## rhombohedral Sr2ReTcO6 in R-3, transition: Curie
r2SCAN linear response, mean field results
mean-field Curie temperature by linear response: 1260 K

## orthorhombic CuMnO3F in Imma
r²SCAN results
density: 5.41 g/cm³
energy above competing phases: 103 meV/atom
cohesive energy: 4.24 eV/atom
states at Fermi level: 0.08 per eV per atom

## rhombohedral BaMg2V2O8 in R-3
r2SCAN+rVV10 results
bulk modulus: 81 GPa

## RbPbBr3 in Pna21
r2SCAN+rVV10 results
density: 4.84 g/cm³
cohesive energy: 3.08 eV/atom

## orthorhombic strontium zinc oxide (SrZnO2) in Pnma
r²SCAN results
density: 5.59 g/cm³
energy above competing phases: -16 meV/atom
cohesive energy: 4.56 eV/atom

## orthorhombic Li2MnO2 in Immm
r²SCAN results
lead of parallel spins over the best other order: -65 meV per magnetic atom

## ReO3-type uranium trioxide
HSE06 results
formation energy: -3.23 eV/atom
experiment: formation enthalpy = -1213.5 kJ/mol (δ, ReO3 structure, 298 K)

## monoclinic K2CaVCl6 in P21/c
PBE results
largest atomic moment: 2.44 μB
magnetisation: 0.00 T
lead of parallel spins over the best other order: -1 meV per magnetic atom

## ScFe2Ga in Fm-3m, no spin
r²SCAN results
volume: 13.1 Å³/atom

## trigonal KLiBe2As2 in P-3m1
r2SCAN+rVV10 results
volume: 18.6 Å³/atom

## Cs3Mn4F12 in P4/mmm
r²SCAN results
density: 4.68 g/cm³
energy above competing phases: 59 meV/atom
cohesive energy: 4.27 eV/atom
states at Fermi level: 0.10 per eV per atom

## CaZn2As2 in P-3m1
r2SCANh results
calculated band gap: 1.38 eV

## rhombohedral TiNb3O6 in R-3
PET-MAD corrected by r2SCAN results
mean linear thermal expansion from 300 K to 1200 K in dynamics under a potential corrected by DFT: 7.6 10⁻⁶/K
size of the mean linear thermal expansion from 300 to 1200 K: 7.6 10⁻⁶/K
largest less least expansion among the cell's axes, from 300 K to 1200 K, in dynamics under a potential corrected by DFT: 0.6 10⁻⁶/K

## tetragonal Na4CrSeBr3 in P4/nmm
r²SCAN results
largest atomic moment: 3.77 μB
magnetisation: 0.00 T
lead of parallel spins over the best other order: -541 meV per magnetic atom

## RbTcF4 in C2/c
r2SCAN+rVV10 results
net magnetic moment: 0.00 μB/atom

## trigonal Eu2SeF2 in P-3m1
PBE results
largest atomic moment: 6.68 μB
magnetisation: 1.51 T
lead of parallel spins over the best other order: 1 meV per magnetic atom

## orthorhombic BaSrHfO4 in Pnma
HSEsol results
calculated least direct gap: 5.32 eV
calculated band gap with spin-orbit coupling: 5.23 eV
density: 7.13 g/cm³
energy above competing phases: 41 meV/atom

## cubic SrCuH3 in Pm-3m
HSE06 results
calculated band gap: 0.00 eV

## rock-salt YTe in Fm-3m
PBE results
density: 6.13 g/cm³
cohesive energy: 4.62 eV/atom
states at Fermi level: 0.61 per eV per atom

## tetragonal sodium holmium fluoride (NaHoF4) in P4/nbm
r2SCAN+rVV10 results
formation energy: -4.07 eV/atom
experiment: NaHoF4 (alloy, P-6): formation enthalpy = -2308 kJ/mol (298 K, oxide melt solution calorimetry)

## NbVF6 in I4/mmm
r2SCAN+U results
formation energy: -3.17 eV/atom

## RbAuBr4 in C2/c
HSE06 results
calculated least direct gap: 2.49 eV

## Sm2RuAl3 in P63/mmc, no spin
PBE results
volume: 20.1 Å³/atom

## NiBe3Al2 in P63/mmc
PBEsol results
density: 3.73 g/cm³
states at Fermi level: 0.18 per eV per atom

## orthorhombic CuBS2 in C222
r2SCANh results
volume: 14.1 Å³/atom

## CaCdO2 in R-3m
r2SCANh results
formation energy: -2.25 eV/atom

## tetragonal europium(II) fluoride (EuF2) in P4/nmm
r²SCAN results
volume: 14.9 Å³/atom
experiment: EuF2 (Fm-3m): volume = 16.23 Å³/atom (diffraction)

## orthorhombic SrCr2O4 in Cmcm
r2SCAN+U results
net magnetic moment: 0.00 μB/atom

## orthorhombic Ca2TiF6 in Immm
r²SCAN results
formation energy: -3.89 eV/atom

## K2Hf2As2O in I4/mmm
r²SCAN results
density: 6.11 g/cm³
energy above competing phases: 31 meV/atom
cohesive energy: 4.70 eV/atom
states at Fermi level: 0.48 per eV per atom

## orthorhombic HfNbIr2Si2 in Pmn21
r²SCAN results
volume: 15.2 Å³/atom

## tetragonal UPt2Si2 in P4/nmm
PBEsol results
net magnetic moment: 0.00 μB/atom